Task: estimate the r2SCAN result for D019 Fe3Ge.
Answer: average volume per atom 12.3 Å³ per atom
Measurements on Fe3Ge (P63/mmc) find a volume of 12.21 Å³/atom (diffraction).

Task: estimate the G0W0@r2SCAN, with spin-orbit coupling where it matters, averaged at 300 K, over all directions result for Zn3MgO4 (Cm, No. 8).
Answer: average effective mass of holes in one-shot GW 1.89 m₀